First-principles data

Li₂O₇SrTa₂ (space group I4/mmm, #139) by r2SCAN → volume 11.8 Å³ per atom [experiment: volume = 11.83 Å³/atom (diffraction)]
CaO₂SeZr (space group P4/mmm, #123) by PBEsol (remark: doubtful) → hole effective mass (harmonic mean over directions) 1.633 m₀
CdNa₂Pb (space group F4̄3m, #216) by LDA → average DOS within approximately ±0.2 eV of the Fermi level 0.158 states/eV per atom, Fermi velocity averaged over the Fermi surface 7.229 10⁵ m/s, polycrystalline shear modulus in the Voigt-Reuss-Hill approximation 15.09 GPa, E_VRH 39.39 GPa, second-order elastic constant C11 42.77 GPa, second-order elastic constant C12 29.15 GPa
Na₃NiSb₂ (space group Ibam, #72) by PBE → cell length a 9.003 Å, unit-cell edge length b 11.80 Å, unit-cell parameter c 6.248 Å
AsGaIn₅P₂Sb₃ (space group Pm, #6) by PBEsol → cell length a 7.575 Å, unit-cell edge length b 4.343 Å, unit-cell parameter c 10.70 Å, calculated density 5.406 g/cm^3, average nearest-neighbour interatomic distance 2.607 Å, conventional unit-cell parameter β 90.06 °
Al₂Ir (space group P4/mmm, #123) by SCAN (remark: doubtful: it includes the strain energy of another functional's geometry) → enthalpy of formation -0.84 eV atom⁻¹
CsH2AsO4 (space group P21) by PBE (remark: doubtful) → hole effective mass (harmonic mean over directions) 7.039 m₀
Al₂B₂BaO₇ (space group R32, #155), -3% (0001) biaxial strain by PBEsol → theoretical minimum direct band gap 4.658 eV [experiment: unstrained Al2B2BaO7 (R32): optical gap = 6.19 eV]
Mn₂O₄Si (space group Fd3̄m, #227) by PBEsol (remark: not the ground state; doubtful) → enthalpy of formation -1.79 eV atom⁻¹ [experiment: Mn2O4Si (tephroite, Pnma): formation enthalpy = -413.5 kcal/mol, or -2.562 eV/atom (298 K)]
AsGa₂In₂P₃ (space group Pmm2, #25) by PET-MAD-S 1.6 (machine-learned potential) → enthalpy of formation -0.41 eV atom⁻¹
As₂MgNa₂Zn (space group P4̄m2, #115), +2% (001) biaxial strain by r2SCAN → volume 22.0 Å³ per atom
GeNi₂Pt₂Si₃ (space group Pm, #6), +2% (010) biaxial strain by PBE → volume 14.4 Å³ per atom